Calculated properties

LaLuO3 (P3m1), +1.5% uniaxial strain along [11-20] / HSE06@PBE / calculated smallest direct gap: 6.263 eV [measured: unstrained LaLuO3 (perovskite, Pnma): optical gap = 5.6 eV]
cubic C1 Se2 (Pa-3, cubic) / HISS / calculated smallest direct gap: 3.515 eV / harmonic mean of the directional hole effective masses: 1.065 m₀
InGa7Se7S (P3m1), at 1.5 GPa / HSE06@PBE / calculated smallest direct gap: 1.608 eV
orthorhombic Mg2 Pb3 S2 Se3 (Imm2, orthorhombic) / DFT-r2SCAN / calculated smallest direct gap: 1.238 eV
monoclinic C5H4Br2OS2 (C2/c, monoclinic) / GW (G₀W₀@PBE) / calculated smallest direct gap: 4.404 eV
orthorhombic Be1 Se2 (Pnnm, orthorhombic), at 6 GPa / PBE0 / calculated smallest direct gap: 1.932 eV
triclinic C18H10Cl2O2S2 (P-1, triclinic), at 1 GPa / r2SCANh / calculated smallest direct gap: 1.953 eV [measured: C18H10Cl2O2S2 (P-1) at ambient pressure: optical gap = 2.08 eV (295 K, optical spectroscopy)]
monoclinic Al1 In1 S2 (C2/c, monoclinic), in the unit cell of InAlSe2 / SCAN0 / calculated smallest direct gap: 2.245 eV
LiVOsSn (F-43m), on the lattice of LiNbOsSn / r2SCANh / calculated smallest direct gap: 1.425 eV
rhombohedral C5 Si4 Ti1 (R3m, rhombohedral), +2% strain along [1-100], no Poisson relaxation / mBJ / calculated smallest direct gap: 1.587 eV
triclinic C4H12I6O4Ta2 (P-1, triclinic) / DD-RSH-CAM / calculated smallest direct gap: 3.415 eV
monoclinic C4H4O2 (P21, monoclinic), (001)-plane biaxial strain: +1% / DD-RSH-CAM / calculated smallest direct gap: 7.555 eV